Calculated properties

Compound	Space group	System	measured	Functional	Remark	Result
Cs2Cd2Cl3Br3	#25	-	-	PET-MAD-S 1.6+D3(BJ) (machine-learned potential)	-	mean atomic volume 30.9 Å³/atom
In4P2AsSb	#6	-	-	r2SCAN	-	lattice constant a 7.498 Å; lattice parameter b 4.323 Å; unit-cell parameter c 7.513 Å; crystallographic density D_x 5.191 g/cc; mean distance to the closest neighbouring atom 2.605 Å; β (conventional cell) 109.4 deg
ScN	#225	on the lattice of TiN	ScN (Fm-3m): bulk modulus = 221 GPa (powder, synchrotron XRD in a diamond anvil cell to 53.9 GPa)	r2SCAN+rVV10	-	K_0 427 GPa
TaNb3AsP3	#8	+3% biaxial strain in the (001) plane	-	PBEsol	doubtful	electronic DOS in a window of about ±0.2 eV centered on the Fermi energy 0.157 states/eV per atom
rhombohedral BaTiO3	#160	-	BaTiO3 (tetragonal, P4mm): smallest direct gap = 3.13 eV (single crystal, 298 K, from k^2 extrapolation, optical absorption edge)	HSE06	-	theoretical lowest direct band-gap energy E_dir 4.014 eV
MnNiZn2Te4	Pmm2	-	-	TASK	-	highest spin magnetic moment among all atomic sites 4.442 μB
RuB2	Pmmn	+2% uniaxial strain along [001]	-	MACE-MPA-0 (machine-learned potential)	-	strain energy 6.359 meV/atom; uniaxial stress (tension positive) 11.27 GPa
Al3PAs2	#156	-	-	WC	-	softest optical mode frequency at q = 0 (negative if unstable) 65.11 1/cm
rutile TiO2	P42/mnm	+0.75% biaxial strain in the (001) plane	unstrained TiO2 (anatase, I41/amd): electron mass = 1 m_e (single crystal)	PBEsol	doubtful	electron effective mass m* 0.82 m0
Si5GeN8	Cc	+2.25% shear strain between [001] and [010]	-	AM05	doubtful	hole eff. mass (directional harmonic avg.) 1.387 m0
Te	#221	-	Te (P3121): volume = 33.94 Å³/atom (diffraction)	PBE	-	mean atomic volume 32.7 Å³/atom
CsW2O6	#227	-4.5% biaxial strain in the (001) plane	-	PBEsol	-	mean atomic volume 14.5 Å³/atom